Compound, Space group, Functional, Remark, Result, expt.
trigonal BiAlTeO₆, P312, r²SCAN, -, "ratio of bulk modulus to shear modulus 2.01; longitudinal elastic wave velocity (vl) 6.16 km/s; transverse elastic wave velocity vt 3.37 km/s; average speed of sound 3.76 km/s; ΘD 482 K; κL,min 1.3 W/(m K)", -
monoclinic K₃Cd₂SbO₆, C2/m, r²SCAN, -, splitting of the top two valence bands 0.02 eV, -
tetragonal Y₂NbRh₅Zn₂, P4/mbm, r²SCAN, -, interband ε2 at 0.5 eV 73; interband ε2 at 0.75 eV 46; interband ε2 at 1 eV 47; interband ε2 at 1.25 eV 38; interband ε2 at 1.5 eV 29; interband ε2 at 2 eV 20, -
monoclinic ZrAu₉, C2/m, r²SCAN, -, second-order elastic constant C11 186 GPa; second-order elastic constant C12 147 GPa; second-order elastic constant C13 126 GPa; second-order elastic constant C22 181 GPa; second-order elastic constant C23 137 GPa; second-order elastic constant C33 195 GPa, -
orthorhombic NiSnTe, Pmn2₁, r²SCAN, -, interband ε2 at 0.5 eV 20; interband ε2 at 0.75 eV 9.4; interband ε2 at 1 eV 17; interband ε2 at 1.25 eV 24; interband ε2 at 1.5 eV 37; interband ε2 at 2 eV 36, -
tetragonal Ba₂CaPt₄Bi₃, P4̄m2, r2SCAN+rVV10, -, mean net atomic charge of Ba from Bader analysis 1.29 e; mean net atomic charge of Ca from Bader analysis 1.34 e; mean net atomic charge of Pt from Bader analysis -1.12 e; mean net atomic charge of Bi from Bader analysis 0.18 e, -
NpSbBr6, C2, r2SCAN+rVV10, -, mh* (∥ c) 30 m_e, -
monoclinic InHf₅S₈, C2/m, r²SCAN, -, interband ε2 at 0.5 eV 33; interband ε2 at 0.75 eV 22; interband ε2 at 1 eV 17; interband ε2 at 1.25 eV 14; interband ε2 at 1.5 eV 11; interband ε2 at 2 eV 4.0, -
rhombohedral K₄CrNp₃S₈, R3̄m, r2SCAN+rVV10, -, convex hull distance ΔE_hull 50 meV per atom; atomisation energy per atom 4.65 eV atom⁻¹; crystal density 4.82 g/cm3; DFT+SOC formation energy -1.697 eV atom⁻¹, -
tetragonal LaAcBiN, P4/nmm, r2SCAN+rVV10, -, in-plane (ab) electron effective mass 0.19 m_e; me* along c 6.2 m_e, -
orthorhombic (H₃O)CdCl₃, Pnma, r2SCAN+rVV10, -, compression modulus 16 GPa, -
rhombohedral Cd₂GaSbO₆, R3, r2SCAN shifted to the HSE06 gap, -, refractive index perpendicular to the c axis at 589 nm 2.09; refractive index nc at 589 nm 2.06, -
orthorhombic LiPrHf₂N₄, Cmcm, r2SCAN shifted to the HSE06 gap, 4f levels left out, "calculated energy difference ΔE (absorption onset minus band gap) 0.74 eV; optical absorption edge at 10 μm⁻¹ (direct transitions only) 2.34 eV; direct-transition absorption coefficient α(589 nm) 7.3 per μm; ideal solar cell efficiency η (thickness L = 0.5 μm, direct absorption) 14.3 %", -
tetragonal AgCr₂PaO₈, I4̄m2, r²SCAN, -, basal-plane hole effective mass 3.0 m_e; mh* (∥ c) 2.3 m_e, -
C6H12CuN6O10, P-1, r2SCAN+rVV10 shifted to the HSE06 gap, -, long-wavelength refractive index 1.62; electronic part of the relative permittivity (εel) 2.63; index of refraction at 589 nm 1.64; optical birefringence (λ → ∞) 0.245; birefringence at 589 nm 0.258; νd 53, -
orthorhombic GeS, Pmma, r2SCAN+rVV10, -, interband ε2 at 0.5 eV 7.8; interband ε2 at 0.75 eV 7.1; interband ε2 at 1 eV 4.2; interband ε2 at 1.25 eV 3.2; interband ε2 at 1.5 eV 2.9; interband ε2 at 2 eV 1.4, -
Ca6AsN2I3, C2/m, r2SCAN+rVV10 shifted to the HSE06 gap, -, "optical absorption edge at 1 μm⁻¹ (direct transitions only) 2.98 eV; calculated energy difference ΔE (absorption onset minus band gap) 0.14 eV; optical absorption edge at 10 μm⁻¹ (direct transitions only) 3.29 eV; direct-transition absorption coefficient α(589 nm) 0.00 per μm; ideal solar cell efficiency η (thickness L = 0.5 μm, direct absorption) 4.8 %", -
Sc2Nb2C3, C2/m, r²SCAN, -, Sc 3d orbital occupancy per atom 1.8; Nb 4d orbital occupancy per atom 3.9; C 2p orbital occupancy per atom 3.3; occupied C 2p band center relative to the Fermi level -3.16 eV, -
tetragonal Pd₄Pt₅Cu, P4/mmm, r²SCAN, -, compression modulus 223 GPa, -
tetragonal LiCu₂P₂, I4/mmm, r²SCAN, -, optical reflectivity R at 450 nm 42 %; optical reflectivity R at 550 nm 29 %; optical reflectivity R at 633 nm 23 %; optical reflectivity R at 650 nm 23 %, -
monoclinic SrMg₃Ga₂, C2/m, r²SCAN, -, second-order elastic constant C44 30.7 GPa; second-order elastic constant C55 29.2 GPa; second-order elastic constant C66 37.1 GPa; second-order elastic constant C15 -6.3 GPa; second-order elastic constant C25 1.3 GPa; second-order elastic constant C35 1.1 GPa, -
tetragonal SrSnO₃, P4/mbm, r²SCAN, -, "Eg (r2SCAN, no SOC) 2.41 eV", SrSnO3 (Pnma): band gap 4.1 eV
BiMgPtO6, P42nm, HSE06, -, size of the largest magnetic moment inside any platinum atomic sphere 0.34 μB; size of the largest magnetic moment inside any oxygen atomic sphere 0.18 μB, -
orthorhombic Sc₃Hf₂Al₃, Immm, r²SCAN, -, interband ε2 at 0.5 eV 23; interband ε2 at 0.75 eV 27; interband ε2 at 1 eV 34; interband ε2 at 1.25 eV 30; interband ε2 at 1.5 eV 31; interband ε2 at 2 eV 26, -
monoclinic NiFeSi₂O₆, C2/c, r2SCAN+U, -, mean atomic volume 10.4 A^3/atom, -
rhombohedral Rb₃NpPu₃S₈, R3̄m, r2SCAN+rVV10, -, μ_0M_s 0.47 T, -
Sr4Ca3, Immm, r²SCAN, -, Sr 4d projected DOS at the Fermi level (states/eV per Sr atom) 0.40; Ca 3d projected DOS at the Fermi level (states/eV per Ca atom) 0.21, -
Ca2CoAgN, P4/mmm, r²SCAN, -, shear modulus 42.4 GPa; elastic modulus 107 GPa; Poisson's coefficient ν 0.26; crystal density 4.76 g/cm3; hydrostatic bulk modulus 71.0 GPa; A^U 1.3, -
triclinic Cs₄GeO₄, P1̄, r²SCAN, -, "Eg (r2SCAN, no SOC) 2.82 eV", -
monoclinic Cu(HSeO₃)₂·2H₂O, P2₁/c, r2SCAN+rVV10, -, "ratio of bulk modulus to shear modulus 1.78; longitudinal elastic wave velocity (vl) 4.03 km/s; transverse elastic wave velocity vt 2.28 km/s; average speed of sound 2.54 km/s; ΘD 350 K; κL,min 1.0 W/(m K)", -
tetragonal Ni₆Pd₂Pt, P4₂/mnm, r²SCAN, -, μ_0M_s 0.62 T; Fermi-level spin polarization -65 %, -
tetragonal Na₂HI, P4/nmm, r²SCAN, -, nearest-neighbour Na–H distance 2.29 Å; nearest-neighbour Na–I distance 3.20 Å, -